First-principles data

In the lab, unstrained ZrTiO4 (alloy, Pbcn) shows a band gap of 3.65 eV (diffuse reflectance at room temperature). zirconium titanate [Cmmm, no. 65] (-1.6% equibiaxial strain in (100)) was studied in DFT-r2SCAN, where its calculated minimum direct energy gap equals 2.629 eV.
Within DFT-HSE06, PZT 50/50 [Imm2, no. 44] is found to have a calculated minimum direct energy gap of 4.252 eV.
Within HSE06@PBE, Ga3AlSb4 [Cm] is found to have a calculated minimum direct energy gap of 0.859 eV.
Sn3As4 [P-43m, no. 215] was studied in PBE0, where its calculated minimum direct energy gap equals 1.744 eV.
Within DFT-HSE06, Sn5GeSi10 [P2, no. 3] ((100) biaxial strain, ε∥ = +2%, ε⊥ = 0) is found to have a calculated minimum direct energy gap of 0.441 eV.
When Al3GaO6 (alloy, R-3c) is measured, the band gap is 7.88 eV (film, XPS energy-loss onset). Within PBE0@PBE, Al3GaO6 [R-3, no. 148] (-1.5% [0001] uniaxial strain) is found to have a calculated minimum direct energy gap of 7.544 eV.
Within DFT-PBE, SnTiSr2O6 [Fm-3m, no. 225] (+2% equibiaxial strain in (001)) is found to have a calculated minimum direct energy gap of 3.054 eV.
Within HSE06@PBE, AlGa2InO6 [R3, no. 146] (-2.4% equibiaxial strain in (0001)) is found to have a calculated minimum direct energy gap of 4.748 eV.
InAgRb2Br6 [Fm-3m, no. 225] was studied in HSE03, where its calculated minimum direct energy gap equals 0.951 eV.
Within DFT (LDA), Al2GaInN4 [P-42m, no. 111] is found to have a calculated minimum direct energy gap of 1.977 eV.
Within DFT-PBEsol, MoWS3Te [P3m1, no. 156] is found to have a calculated minimum direct energy gap of 0.844 eV.
SnCa6O8 [Fm-3m, no. 225] was studied in DFT-r2SCAN, where its calculated minimum direct energy gap equals 3.896 eV.